alpha-cristobalite silica(001) slab, 7.1 Å slab; HSE06@PBE; computed band gap: 5.35 eV [measured: bulk SiO2 (amorphous, fused silica): band gap = 9.0 eV (298 K)]
monoclinic W2Mo2SSe7 [#6], neutral Mo vacancy (next to 6 Se), 24 atoms per supercell, pure elements as reference; DFT-LDA (remark: doubtful: it includes the strain energy of another functional's geometry); E_f: 5.14 eV
2H graphite (carbon), neutral interstitial C, 48 atoms per supercell, pure elements as reference; AIREBO (force field) (remark: doubtful: it includes the strain energy of another functional's geometry); E_f: 10.12 eV
NiAs-type vanadium phosphide(10-10) slab [#194], 8.1 Å slab; GGA-PBE; nearest-neighbor distance averaged over all atoms: 2.347 Å; film thickness (nucleus to nucleus): 7.342 Å; minimum distance between any two atoms: 2.303 Å
rhombohedral Al2CS(11-20) slab [#166], 9.6 Å slab; GGA-PBEsol (remark: doubtful: it includes the strain energy of another functional's geometry); surface formation energy: 1.68 J m-2
trigonal SiWN2(11-20) slab [#156], 8.7 Å slab; GGA-PBE; computed band gap: 0.00 eV
monoclinic NbMoSe4 [#8], atomically thin sheet, 1 monolayer; DFT-LDA (remark: doubtful: it includes the strain energy of another functional's geometry); heat of formation: -0.72 eV atom⁻¹
orthorhombic Zr3RhCu2(100) slab [#65], 9.1 Å slab; GGA-PBE; work function φ: 3.71 eV
rhombohedral HgZnSeTe [#160]; Stillinger-Weber (force field); lowest ω_opt(Γ) (< 0 if imaginary): 57.67 cm-1
orthorhombic Co2NiSi6(100) slab [#71], 3.8 Å slab; GGA-PBE; nearest-neighbor distance averaged over all atoms: 2.298 Å; film thickness (nucleus to nucleus): 2.147 Å; minimum distance between any two atoms: 2.286 Å
orthorhombic Pb2SnSe2Te(010) slab [#44], 6.2 Å slab; HSE06@PBE; computed band gap: 1.23 eV
SnGe2SeTe2 [P3m1], (11-20) surface, 4.2 Å film; HSE06@PBE; valence band maximum below the vacuum level: 4.70 eV
fcc indium, substitutional Sb, site fraction 1/27; PW91; N(E) within ~0.4 eV of E_F: 0.458 states/eV per atom
monoclinic Ga3Te2Se [#8], atomically thin sheet, 2L; PBE+D3(BJ); computed smallest direct gap: 1.337 eV [measured: Ga3Te2Se (alloy, C2/m): band gap = 1.78 eV (nanostructure, room-temperature photoluminescence)]
monoclinic In2Ga4P5As [#6], neutral P vacancy (site 5 of 5), 24 atoms per supercell, pure elements as reference; PET-OMat-S (machine-learned potential); E_f: 2.28 eV
trigonal CdZnS2(11-20) slab [#156], 5.9 Å slab; GGA-PBEsol; nearest-neighbor distance averaged over all atoms: 2.346 Å; film thickness (nucleus to nucleus): 4.519 Å; minimum distance between any two atoms: 2.242 Å